Calculated properties

Pd3NiGe2Si2 in Pm, +2% biaxial strain in the (001) plane by PBEsol => mean atomic volume 14.8 Å^3/atom
Ge1 S4 Sn1 in Cmmm, #65 by MACE-MPA-0 (machine-learned potential) => mean atomic volume 22.2 Å^3/atom
Ca1 O6 Sr2 Te1 in C2/m, #12 by PET-OMat-S (machine-learned potential) => mean atomic volume 14.4 Å^3/atom; vs expt.: Ca1 O6 Sr2 Te1 (P21/c): volume 13.91 Å³/atom (diffraction)
MAX-phase Nb2CGe by PBEsol => mean atomic volume 14.1 Å^3/atom
L10 FeNi in P4/mmm, #123 by PBE => mean atomic volume 11.3 Å^3/atom; vs expt.: volume 11.49 Å³/atom (diffraction)
InGaO3 (indium gallium oxide) in R3c, #161 by SevenNet-0 (machine-learned potential) => mean atomic volume 11.5 Å^3/atom; vs expt.: InGaO3 (P63/mmc): volume 11.42 Å³/atom (diffraction)
Ru-Pt-Ni compound RuPt2Ni in P4/mmm, #123, -1.2% uniaxial strain along [110] by PET-OMAD-S (machine-learned potential) => mean atomic volume 13.4 Å^3/atom
orthorhombic NiGe in Pnma, #62 by PBEsol => mean atomic volume 13.1 Å^3/atom; vs expt.: volume 13.40 Å³/atom (diffraction)
Ba1 Bi1 Na1 O6 Zr1 in I-4m2, #119 by r2SCAN => mean atomic volume 14.5 Å^3/atom
B5 La1 P1 in P4mm, #99 by PBE => mean atomic volume 12.3 Å^3/atom
rock-salt HfN, at 6 GPa by PBE => mean atomic volume 11.6 Å^3/atom; vs expt.: HfN (Fm-3m) at ambient pressure: volume 11.53 Å³/atom (diffraction)
HfCo2PdSi4 (hafnium cobalt palladium silicide) in Pm, #6, -2.25% biaxial strain in the (010) plane by r2SCAN => mean atomic volume 13.5 Å^3/atom
4H-ZnS in P63mc, +0.8% biaxial strain in the (0001) plane by PET-OMat-S+D3(BJ) (machine-learned potential) => mean atomic volume 19.7 Å^3/atom; vs expt.: unstrained ZnS (4-layer polytype, P63mc): volume 19.81 Å³/atom (diffraction)
RuSi2 (ruthenium silicide) in Fm-3m, #225 by LDA => mean atomic volume 14.6 Å^3/atom
LaYIn2O6 (lanthanum yttrium indium oxide) in P3m1, #156, at 3 GPa by CHGNet 0.3.0 (machine-learned potential) => mean atomic volume 13.7 Å^3/atom
HfZrO4 (hafnium zirconium oxide) in Pc, #7 by PBE => mean atomic volume 11.8 Å^3/atom
stannite-type Cu2ZnGeSe4 by PBEsol+D3(BJ)+U => mean atomic volume 20.5 Å^3/atom; vs expt.: volume 21.73 Å³/atom (diffraction)
GaAlN2 in R-3m, at 6 GPa by PET-OMat-S (machine-learned potential) => mean atomic volume 8.8 Å^3/atom
VCoSi in F-43m by r2SCAN => mean atomic volume 13.0 Å^3/atom; vs expt.: VCoSi (Pnma): volume 12.23 Å³/atom (293 K, diffraction)
Sr in Im-3m, #229, +1.6% biaxial strain in the (001) plane by PBEsol => mean atomic volume 51.6 Å^3/atom; vs expt.: unstrained Sr (Fm-3m): volume 56.32 Å³/atom (diffraction)
V-W compound VW3 in Cmmm, #65, +2.4% biaxial strain in the (010) plane by r2SCAN+SOC => mean atomic volume 15.7 Å^3/atom
GaN (gallium nitride) in P6_3/mmc, #194 by PBE => mean atomic volume 11.7 Å^3/atom; vs expt.: GaN (P63mc): volume 11.52 Å³/atom (diffraction)
Mo1 S1 Se1 in Cm, #8, +1% biaxial strain in the (100) plane by GFN1-xTB (tight binding) (remark: doubtful: it relaxed to a cell whose proportions differ from the given one's by over 8%) => mean atomic volume 19.4 Å^3/atom
ZrV6N7 (zirconium vanadium nitride) in R-3, #148 by PET-OMat-S (machine-learned potential) => mean atomic volume 9.4 Å^3/atom
CsCl-type CuZr, +1% uniaxial strain along [110] by PET-OMat-S (machine-learned potential) => mean atomic volume 17.4 Å^3/atom
Na2CaCrF7 (sodium calcium chromium fluoride) in Ima2, #46 by PBE+U => mean atomic volume 15.3 Å^3/atom
As2 Fe1 Pd1 Se2 in P2_1, #4 by PET-OMAD-S (machine-learned potential) => mean atomic volume 16.7 Å^3/atom
La2BiScO6 (lanthanum bismuth scandium oxide) in P4/mmm, #123 by PBEsol => mean atomic volume 14.9 Å^3/atom
macedonite (PbTiO3) by PBEsol => mean atomic volume 12.6 Å^3/atom; vs expt.: volume 12.67 Å³/atom (158 K, diffraction)
As2 Mg1 Si1 in Pna2_1, #33 by PBE => mean atomic volume 24.1 Å^3/atom
Na-Mg-Nb compound NaMg14Nb in P-6m2, #187, +3% biaxial strain in the (11-20) plane by PBEsol => mean atomic volume 23.0 Å^3/atom
W-Co-Pt compound W2CoPt in Pmm2, #25 by PET-MAD-S 1.6 (machine-learned potential) => mean atomic volume 14.2 Å^3/atom